{"compound": "LuF3", "space_group": "P-3m1", "system": "(11-20) surface, 5.8 Å film", "method": "WC", "surface energy σ [J/m²]": 0.6}
{"compound": "GaP", "system": "(110) film, about 8 Å thick", "method": "HSE06", "calculated minimum vertical band gap [eV]": 2.533}
{"compound": "scotlandite (lead sulfite)", "system": "(010) surface, 8.1 Å slab", "method": "r²SCAN", "ionization energy [eV]": 6.2}
{"compound": "ordered W0.5Mo0.5Se2", "space_group": "P-6m2, #187", "system": "neutral interstitial Se, 24-atom cell, μi = μi(pure element)", "method": "rVV10", "E_f [eV]": 3.9}
{"compound": "BiNaSSe (11-20) surface", "space_group": "R3m, #160", "system": "8.2 Å slab", "method": "HSE06@PBE", "calculated minimum vertical band gap [eV]": 2.472}
{"compound": "ordered Sn0.25Si0.25Ge0.5", "space_group": "P3m1, #156", "method": "PBE", "lattice constant a [Å]": 4.158, "c-axis length [Å]": 6.896}
{"compound": "AgCuF4", "space_group": "P21/c, #14", "method": "PBE", "atomic volume [Å3/atom]": 14}
{"compound": "AuPb4", "space_group": "Ccce, #68", "method": "PBE", "calculated VBM–CBM gap [eV]": 0.0}
{"compound": "α-cristobalite silica (001) surface", "space_group": "P41212, #92", "system": "5.3 Å slab", "method": "PBE+D3(BJ)", "ionization energy [eV]": 7.6, "observed": "SiO2 (amorphous): ionisation energy 9.4 eV"}
{"compound": "ordered Cd0.25Zn0.75S0.5Se0.5", "space_group": "P3m1, #156", "method": "HSE06", "calculated widest DOS gap near the Fermi level EF [eV]": 1.744, "calculated E_LUMO − E_HOMO [eV]": 1.744}
{"compound": "FeCoNi", "space_group": "P3m1", "system": "Zn substituting for Co, 25% Zn", "method": "RPBE", "electronic density of states near the Fermi level (within about 0.4 eV) [states/eV per atom]": 1.104, "spin polarisation of the electronic states near the Fermi level [%]": -51.12, "total spin moment ms of the cell [μ_B]": 16.77, "maximum site-projected spin moment [μ_B]": 2.410}
{"compound": "ordered LiAg2Sn0.5Ge0.5", "space_group": "R-3m, #166", "system": "neutral Li-on-Ge antisite, 32 atoms per supercell", "method": "PBEsol", "remark": "doubtful", "electronic density of states near the Fermi level (within about 0.4 eV) [states/eV per atom]": 0.229}
{"compound": "ordered In0.75Ga0.25P", "space_group": "P-43m, #215", "method": "LDA", "remark": "doubtful: it includes the strain energy of another functional's geometry", "mixing energy relative to GaP and InP in the F-43m structure [meV atom⁻¹]": 16.03}
{"compound": "Na2Li2Se3S", "space_group": "P3m1", "method": "PBE", "reciprocal of the direction-averaged inverse hole effective mass [m_e]": 1.306}
{"compound": "ordered PbHf0.5Ti0.5O3", "space_group": "P4mm, #99", "system": "neutral interstitial O, 30-atom cell, μi = μi(pure element)", "method": "MACE-MPA-0 (machine-learned potential)", "E_f [eV]": 1.2}
{"compound": "frankdicksonite (barium fluoride)", "system": "neutral vacant F site, 24-atom supercell, Ba-rich conditions", "method": "PBEsol+D3", "remark": "doubtful: it includes the strain energy of another functional's geometry", "E_f [eV]": 0.9}
{"compound": "C3Hf2N2NbZr2", "space_group": "Imm2, #44", "method": "rSCAN", "remark": "doubtful: it includes the strain energy of another functional's geometry", "mixing energy relative to Hf4NbC3N2 and Zr4NbC3N2 in the Imm2 structure [meV atom⁻¹]": 1.619}
{"compound": "AsO5Ta", "space_group": "P4/nmm, #129", "method": "SevenNet-0 (machine-learned potential)", "G_VRH [GPa]": 56.28, "Young's modulus (Voigt–Reuss–Hill average) [GPa]": 145.9, "elastic stiffness constant C11 [GPa]": 250.6, "elastic stiffness constant C12 [GPa]": 70.70, "elastic stiffness constant C13 [GPa]": 74.35, "elastic stiffness constant C33 [GPa]": 156.3}
{"compound": "GeSi5W3 (010) surface", "space_group": "Fmm2, #42", "system": "20.7 Å slab", "method": "r2SCAN+rVV10", "remark": "doubtful: it includes the strain energy of another functional's geometry", "surface energy σ [J/m²]": 2.8}
{"compound": "AuGeY (11-20) surface", "space_group": "P63mc, #186", "system": "4.5 Å slab", "method": "PBE", "surface energy σ [J/m²]": 1.1}
{"compound": "FeMn2Ni", "space_group": "P4/mmm, #123", "method": "MACE-MPA-0 (machine-learned potential)", "remark": "without LO-TO splitting", "top zone-centre optical mode [cm-1]": 231}
{"compound": "Co3NiO6Pd2 (100) surface", "space_group": "C2/m, #12", "system": "21.4 Å slab", "method": "PBE", "remark": "doubtful", "electronic density of states near the Fermi level (within about 0.2 eV) [states/eV per atom]": 0.320}
{"compound": "Pb3SnTe4", "space_group": "P4/mmm, #123", "system": "Sb dopant on a Pb site (site 2 of 2), 1-in-12 replacement", "method": "PBE", "remark": "doubtful: it includes the strain energy of another functional's geometry", "substitution energy E_sub [eV]": 1.3}
{"compound": "tetragonal SrHfO3", "space_group": "I4/mcm", "method": "HSE06@PBE", "calculated VBM–CBM gap [eV]": 5.8, "observed": "SrHfO3 (cubic perovskite, Pm-3m): band gap 6.1 eV"}
{"compound": "monoclinic indium germanate (110) surface", "system": "5.3 Å slab", "method": "PBE", "calculated minimum vertical band gap [eV]": 1.669, "observed": "bulk In2Ge2O7 (C2/m): band gap 4.43 eV"}
{"compound": "MoN2Nb", "space_group": "P-6m2, #187", "method": "PET-OMAD-S (machine-learned potential)", "elastic stiffness constant C44 [GPa]": 182.4}
{"compound": "perovskite MgGeO3", "space_group": "Pnma", "system": "(100) surface, 10.3 Å film", "method": "HSE06@PBE", "calculated minimum vertical band gap [eV]": 3.773, "observed": "bulk MgGeO3 (Pbca): optical gap 5.68 eV (polycrystal, 295 K, diffuse reflectance)"}
{"compound": "CdPbTe2 (11-20) surface", "space_group": "R-3m, #166", "system": "4.4 Å slab", "method": "PBEsol", "conduction band minimum below the vacuum level [eV]": 3.9}
{"compound": "ordered Si0.5Sn0.5", "space_group": "Cm, #8", "system": "neutral vacant Sn site (site 5 of 5), 30-atom supercell, Sn-rich conditions", "method": "LDA", "remark": "doubtful: it includes the strain energy of another functional's geometry", "E_f [eV]": 0.6}
{"compound": "potassium bismuth sulfide (KBiS2)", "system": "(11-20) thin film, thickness ~10 Å, Ag replacing the outermost K atoms", "method": "WC", "conduction band minimum below the vacuum level [eV]": 4.5}
{"compound": "Hf2S4Se2V", "space_group": "Cm, #8", "system": "free-standing 2D crystal, thickness of 2 layers", "method": "LDA", "remark": "doubtful", "electron work function [eV]": 5.9}
{"compound": "NbS4W", "system": "free-standing 2D crystal", "method": "PBE", "electronic density of states near the Fermi level (within about 0.4 eV) [states/eV per atom]": 0.435, "average in-plane Young's modulus of the sheet [N/m]": 113.9}